NaInSe2 (space group R-3m) was studied in DFT (PBEsol), where its elastic tensor component C<sub>13</sub> equals 22.18 GPa, its elastic tensor component C<sub>33</sub> equals 60.98 GPa, its elastic tensor component C<sub>44</sub> equals 22.57 GPa, its Poisson's ratio from the Hill-averaged bulk and shear moduli equals 0.250, its v<sub>L</sub> (polycrystal) equals 3.828 km/s and its v<sub>t</sub> (polycrystal) equals 2.209 km/s.
Al (space group Fm-3m) (+0.5% uniaxial strain along [110]) was studied in DFT (r2SCAN), where its volume per atom equals 16 Å3/atom. Experimentally, unstrained Al (Fm-3m) has a volume of 16.60 Å³/atom (diffraction).
Within PET-OMat-S (machine-learned potential), B<sub>2</sub>NAs (space group P-4m2, tetragonal) is found to have a volume per atom of 10 Å3/atom.
Within vdW-DF, BaPbF4 (space group P4/mmm) is found to have a volume per atom of 19 Å3/atom.